DFT results

compound  symmetry  method  result  observed
LaYRhPt  Amm2  r²SCAN  real part of the dielectric function at 633 nm 2.1; imaginary permittivity ε″ at 633 nm 21  -
YRuRhGa2  I-4m2  r²SCAN  Y 4d electron count per atom (filled states) 1.7; Y 4d-band center vs. E_F (occupied states) -2.59 eV; Ru 4d electron count per atom (filled states) 7.5; Ru 4d-band center vs. E_F (occupied states) -1.92 eV; Rh 4d electron count per atom (filled states) 8.4; Rh 4d-band center vs. E_F (occupied states) -2.43 eV  -
LaPdAuIn  R3m  r²SCAN  Au 5d electron count per atom (filled states) 9.6; Au 5d-band center vs. E_F (occupied states) -4.85 eV; In 5s electron count per atom (filled states) 1.2; In 5s-band center vs. E_F (occupied states) -5.92 eV; In 5p electron count per atom (filled states) 2.2; In 5p-band center vs. E_F (occupied states) -2.57 eV  -
Cs2PbI2Br2  I4/mmm  r²SCAN with spin–orbit coupling  magnitude of the valence-band spin splitting 0.00 meV; valence-band spin-splitting strength α_v 0.00 eV Å; energy separation of the spin-split conduction bands 0.00 meV; conduction-band spin-splitting coefficient α 0.00 eV Å  -
KSr2AtO6  R-3  r²SCAN  m_h (∥ ab) 3.3 m0; m_h* (∥ c) 5.2 m0  -
RbK(BH4)2  R-3m  r²SCAN  H 1s electron count per atom (filled states) 1.0; mean energy of the filled hydrogen 1s states measured from the valence band edge -1.64 eV  -
Pd3CuGe2  Ibam  r²SCAN  density of electronic states at ε_F 0.49 per eV per atom  -
YPdIn  Pnma  r²SCAN  absorption cross section per unit volume of a small sphere in water from 400 to 700 nm 21 μm²/μm³; absorption cross section per unit volume of a small sphere in water from 700 to 1350 nm 5.4 μm²/μm³  -
Sc4Pt2In  P63/mmc  r²SCAN  ħω_p 2.54 eV; root-mean-square Fermi velocity 2.72 ×10⁵ m/s; electrical resistivity times electron MFP 22.3 ×10⁻¹⁶ Ω m²; ħω_p,min 2.21 eV; maximum Drude plasma frequency 3.11 eV; product of bulk resistivity and mean free path (ρ_0λ) along the optimal axis 15.6 ×10⁻¹⁶ Ω m²  -
SrAu2In5  Immm  r²SCAN  density of electronic states at ε_F 0.34 per eV per atom  -
Ba2PdAuAl6  R-3m  r²SCAN  mean Bader atomic volume of barium 28.6 Å³; mean Bader atomic volume of palladium 38.6 Å³; mean Bader atomic volume of gold 38.6 Å³; mean Bader atomic volume of aluminum 16.3 Å³  -
Ag2Ga2SeS3  C2  r²SCAN  bulk elastic modulus 65 GPa  -
ScInCrF6  C2  r²SCAN+U  effective DOS N_v (T = 300 K) 1.5e+21 per cm³; energy separation to the next valence band of the same spin 0.74 eV; energy spacing ΔE between the α- and β-spin valence-band tops 1.51 eV  -
FeV(PO4)2  P2_1/m  r²SCAN+U  elastic modulus c46 -5.9 GPa  -
InSe3  P1  r²SCAN+rVV10  electron effective mass at 13° from [10−1] 0.29 m0; electron effective mass at 22° from [111] 0.49 m0; electron effective mass at 21° from [01−1] 0.61 m0  -
BaYMg17  R3m  r²SCAN  rigidity modulus 25.9 GPa; modulus of elasticity 62.9 GPa; Poisson ratio 0.21; mass per unit volume 2.22 g cm⁻³; bulk modulus 36.7 GPa; A_U 0.06  -
Tl2TeS3  Pnma  r²SCAN  r2SCAN band gap before spin-orbit correction 1.39 eV  smallest direct gap 1.61 eV (UV/Vis/NIR absorption)
C16H12F4N2O3S  P-1  r²SCAN+rVV10  electric field gradient V_zz at S 15.6 ×10²¹ V/m²; asymmetry parameter η of the S EFG tensor 0.46; size of the S NMR quadrupolar coupling C_Q 26.1 MHz; highest S NQR frequency 13.5 MHz  -
Mg2Ga3  P4/mbm  r²SCAN  spectral reflectance R(λ) at 450 nm 80 %; spectral reflectance R(λ) at 550 nm 77 %; spectral reflectance R(λ) at 633 nm 63 %; spectral reflectance R(λ) at 650 nm 60 %  -
Sr2OClF  C2/m  r²SCAN  energy separation between the two highest valence bands 0.00 eV  -
BiGaO3  Cm  HSE06  calculated band gap 3.3 eV  -
PrMg2Ni9  R-3m  r²SCAN  ρλ along the worst axis 17.7 ×10⁻¹⁶ Ω m²; transport spin polarization 19 %  -
Mg2Ni7Al12  P-6  r²SCAN  bare intraband plasma frequency ħω_p 3.43 eV; minimum unscreened plasma energy over polarizations 3.19 eV; energy of the lowest-lying plasmon 16.38 eV; −ε_1/ε_2 at 633 nm 0.16; α_s (opaque sample) 39 %; luminous transmittance T_lum for a 10 nm thin film 23 %  -
La14Co3Au6  P3m1  r²SCAN  magnetization 0.004 T; spin polarization of the density of states at the Fermi level -5 %  -
Ca2AgGa2  P4/mbm  r²SCAN  ρλ along the worst axis 23.6 ×10⁻¹⁶ Ω m²  -
K2Li2SnTe4  Fmm2  r²SCAN+rVV10  K 3p electron count per atom (filled states) 6.0; mean energy of the filled potassium 3p states measured from the valence band edge -13.84 eV; Sn 5s electron count per atom (filled states) 1.4; mean energy of the filled tin 5s states measured from the valence band edge -7.48 eV; Sn 5p electron count per atom (filled states) 2.3; Te 5s electron count per atom (filled states) 1.8  -
Hf2Zn2In  P4/mbm  r²SCAN  calculated SOC-corrected band gap 0.00 eV  -
GdMnCl6  C2  r²SCAN+U+rVV10  electron effective mass m* 3.20 m0  -
Rb3Ho2YSe6  C2/m  r²SCAN+rVV10  electron effective mass m* 0.52 m0  -
LaPt  Pnma  r²SCAN  shortest La–Pt distance 3.00 Å  -
Zr2Ni2Rh4B  I4/mmm  r²SCAN  shortest Ni–B distance 1.97 Å; shortest Rh–B distance 2.06 Å; shortest Zr–Rh distance 2.77 Å  -
Rh2AsO6  Pnnm  r²SCAN  N_4d(E_F) of Rh in states/(eV·Rh atom) 0.99; N_4s(E_F) of As in states/(eV·As atom) 0.013; N_4p(E_F) of As in states/(eV·As atom) 0.016; N_2p(E_F) of O in states/(eV·O atom) 0.28  -